DFT results

HfZrSnSe6 (space group P312), -0.5% biaxial strain in the (0001) plane by HSE06+D3(BJ) => calculated lowest direct band-gap energy E_dir 0.632 eV, half-trace of the in-plane stress tensor (compression negative) -0.753 GPa, ΔE vs. the undeformed cell 0.629 meV/atom
MgZnS2 (space group I-42d) by HSE06 hybrid DFT => calculated lowest direct band-gap energy E_dir 3.957 eV
orthorhombic Y2Sc2InN5 (space group Immm) by r2SCAN meta-GGA => calculated lowest direct band-gap energy E_dir 1.140 eV
wurtzite MgTe (space group P63mc), at 2 GPa by HSE06 hybrid DFT => calculated lowest direct band-gap energy E_dir 3.549 eV [expt.: MgTe (β, wurtzite, P63mc) at ambient pressure: band gap 3.49 eV (direct)]
rocksalt zinc oxide, [110], [001] shear strain component = +1.8% by HSE06 hybrid DFT => calculated lowest direct band-gap energy E_dir 3.792 eV [expt.: unstrained ZnO (P63mc): band gap 3.4 eV]
orthorhombic ScMoN3 (space group Cmcm) by HSE06 hybrid DFT => calculated lowest direct band-gap energy E_dir 1.400 eV
monoclinic indium oxide (space group C2/m) by evGW0@r2SCAN => calculated lowest direct band-gap energy E_dir 2.458 eV [expt.: In2O3 (cubic, Ia-3): band gap 2.8 eV]
monoclinic RbKZnSn (space group P21/m), +3.6% (001) biaxial strain, out-of-plane dimension fixed by DFT-LDA (remark: doubtful: the k-points may have missed a band edge, or a crossing of bands) => calculated lowest direct band-gap energy E_dir 0.457 eV
tetragonal Cu2InGaTe4 (space group I-42m), +1.5% (001) biaxial strain, out-of-plane dimension fixed by HSE06 hybrid DFT => calculated lowest direct band-gap energy E_dir 0.710 eV, ΔE vs. the undeformed cell 4.337 meV/atom, half-trace of the in-plane stress tensor (compression negative) 1.538 GPa [expt.: Cu2InGaTe4 (alloy, I-42d): band gap 1.27 eV (film, optical absorption)]
tetragonal Cs4TlF5 (space group I4) by HSE06 hybrid DFT => calculated lowest direct band-gap energy E_dir 5.989 eV
Bi2Se3 (space group P21/m), -1.5% biaxial strain in the (100) plane by HSE06 hybrid DFT => calculated lowest direct band-gap energy E_dir 1.585 eV, ΔE vs. the undeformed cell 2.600 meV/atom, half-trace of the in-plane stress tensor (compression negative) -0.859 GPa [expt.: unstrained Bi2Se3 (tetradymite, R-3m): band gap 0.27 eV (298 K)]
orthorhombic Bi2OS2 (space group Ibam) by HISS+SOC (remark: doubtful: the k-points may have missed a band edge, or a crossing of bands) => calculated lowest direct band-gap energy E_dir 2.101 eV [expt.: Bi2OS2 (tetragonal layered, CeOBiS2 type, P4/nmm): band gap 0.99 eV (powder, diffuse reflectance)]
rocksalt cadmium sulfide, [111] axis strained by +1%, remaining dimensions unchanged by HSE06 hybrid DFT => calculated lowest direct band-gap energy E_dir 2.484 eV [expt.: unstrained CdS (greenockite, P63mc): band gap 2.4 eV]
RbBaSrO6Br (space group R3m) by GW (G0W0 from PBE) => calculated lowest direct band-gap energy E_dir 3.230 eV
tetragonal Au2MgSiTe4 (space group I-4) by DFT-LDA (remark: doubtful: the gap is so narrow that the bands may be crossed or inverted) => calculated lowest direct band-gap energy E_dir 0.105 eV
tetragonal Mg3Cd2ZnTe6 (space group P-4m2) by SCAN0 => calculated lowest direct band-gap energy E_dir 3.178 eV